Formula; Space group; Case; Method; Remark; Result; expt.
8H-ZnS; -; (0001)-plane biaxial strain: +1.6%; DFT (LDA); -; electron band mass 0.16 mₑ; unstrained ZnS (phase not stated): electron mass = 0.28 m_e (at Γ)
CrFeF5; P-1, #2; -; PBE+U; -; "lattice parameter a 5.398 Å; b-axis lattice constant 5.403 Å; lattice parameter c 7.577 Å"; -
SnPbNa2O4; P-6m2, #187; P = 10 GPa; DFT-PBE; -; "lattice parameter a 3.872 Å; lattice parameter c 9.046 Å; crystal density 6.163 g/cc; mean distance to the closest neighbouring atom 2.138 Å; minimum distance from Pb to its nearest neighbors 2.235 Å; longest Pb–X distance (X = first-shell neighbor) 2.235 Å"; -
Sn2CGe; R3m, #160; -; DFT-r2SCAN; -; Fermi-level density of states 0.142 states/eV per atom; -
LiH; Fm-3m, #225; uniaxial [111] strain of +2%; DFT (LDA); -; ε(0) 15; unstrained LiH (Fm-3m): static permittivity = 13.2 (298 K, 6Li isotope)
ordered In0.5Al0.5N; P3m1, #156; uniaxial [0001] strain of +2%; DFT (LDA); without LO-TO splitting; maximum zone-center phonon frequency (no LO-TO splitting) 699 cm⁻¹; -
Al4SbP3; P-43m; -; MACE-MPA-0+D3(BJ) (machine-learned potential); -; cell volume per atom 22 Å3/atom; -
InSbTe3; R3m, #160; -; r²SCAN+rVV10; doubtful; density of states N(E) averaged over approximately E_F ± 0.2 eV 0.111 states/eV per atom; -
GaIn2P3; Imm2, #44; -; PET-OMAD-S (machine-learned potential); -; cell volume per atom 24 Å3/atom; -
ordered SnS0.5Se0.5; Pmn2_1, #31; P = 1.5 GPa; rVV10; -; "lattice parameter a 4.131 Å; b-axis lattice constant 11.48 Å; lattice parameter c 4.420 Å; crystal density 5.521 g/cc; mean distance to the closest neighbouring atom 2.739 Å; ⟨d_NN⟩ (Sn site, 3-fold coordination) 2.760 Å"; -
WHfLi2O6; P4/m, #83; -; revPBE; doubtful; electron band mass 0.68 mₑ; -
TaSi3C4; Cm, #8; (100)-plane biaxial strain: +1.5%; DFT-PBE; -; "longest Ta–X distance (X = first-shell neighbor) 2.722 Å; strain perpendicular to the (100) plane -0.957 %"; -
GaInZn3O6; R3m, #160; (0001)-plane biaxial strain: +2.4%; DFT-PBEsol; -; cell volume per atom 12 Å3/atom; -
Sr2ZnMoO6; Fm-3m; -3% biaxial strain in the (110) plane; PET-MAD-S 1.6 (machine-learned potential); -; "strain-induced change in total energy 20.38 meV per atom; mean in-plane stress (negative in compression) -9.194 GPa"; -
orthorhombic PtSi; -; (100)-plane biaxial strain: +2%; DFT-PBEsol; -; "lattice parameter a 5.476 Å; b-axis lattice constant 3.682 Å; lattice parameter c 6.041 Å; crystal density 12.17 g/cc; mean distance to the closest neighbouring atom 2.419 Å; minimum distance from Pt to its nearest neighbors 2.419 Å"; "PtSi (oP8, Pnma): a = 5.93 Å (on the paper's own axes); unstrained PtSi (MnP type, Pnma): density = 12.394 g/cm³ (X-ray density)"
TiBaO2S; Pm, #6; uniaxial [010] strain of -2.4%; SevenNet-0 (machine-learned potential); -; cell volume per atom 18 Å3/atom; -
HgO; F-43m, #216; -; DFT (LDA); -; calculated bandgap 0.0 eV; HgO (Pnma): band gap = 2.2 eV
beta-NaFeO2-type ZnGeN2; -; -; DFT-PBE; -; cell volume per atom 12 Å3/atom; volume = 11.40 Å³/atom (diffraction)
Sn2MnBa; I4/mmm, #139; -; DFT-PBEsol; -; "lattice parameter a 4.418 Å; lattice parameter c 24.00 Å; crystal density 6.091 g/cc; mean distance to the closest neighbouring atom 2.975 Å"; -
MoTaGeSi3; P4mm, #99; -; DFT (LDA); -; cell volume per atom 14 Å3/atom; -
SnPt2Cr2Sb; R3m, #160; -; PET-OMat-S (machine-learned potential); not the ground state; "shear modulus (VRH average) 28.08 GPa; VRH Young's modulus 77.85 GPa; second-order elastic constant C11 155.1 GPa; second-order elastic constant C12 96.00 GPa; second-order elastic constant C13 91.25 GPa; second-order elastic constant C33 161.0 GPa"; -
LuYSi2O7; C2, #5; uniaxial [010] strain of +0.75%; HSE06@PBE; -; calculated E_g^dir 6.762 eV; -
W2O3S3; Cmmm, #65; -; DFT-PBEsol; doubtful: the average over energy may be far from the value at the Fermi level itself, and can even change the other way; density of states N(E) averaged over approximately E_F ± 0.2 eV 0.290 states/eV per atom; -
WMo3S4Se4; P3m1; +3% uniaxial strain along [11-20], other dimensions held; PBE+D3(BJ); -; "strain-induced change in total energy 10.04 meV per atom; uniaxial stress (tension positive) 5.702 GPa"; -